Computed values

## Cu2SnS3 (space group Imm2), -1% biaxial strain in the (001) plane
PBEsol results
volume: 19.4 Å³/atom
experimental value: unstrained Cu2SnS3 (Cc): volume = 20.06 Å³/atom (293 K, diffraction)